Experimentally, unstrained Te (trigonal, P3121) has a highest zone-centre phonon of 140 cm⁻¹ (300 K, Raman scattering). With PBE, we obtain for trigonal Te (+2% biaxial strain in (0001), no Poisson relaxation) (remark: without LO-TO splitting) a highest Γ-point phonon frequency of 132 1/cm. Calculations on GaB3N4 in C2/m with r2SCAN+D3(BJ) yield a mean atomic volume of 10.0 Å³/atom. With PBEsol, we obtain for BiSbTe3 in R3m (remark: doubtful: the k-mesh, or the interpolation on it, may be too coarse) a DOS within ~0.2 eV of EF of 0.471 states/eV per atom. With PBEsol, we obtain for alpha-NaS (+2.4% equibiaxial strain in (0001)) a hole eff. mass (directional harmonic avg.) of 1.070 mₑ.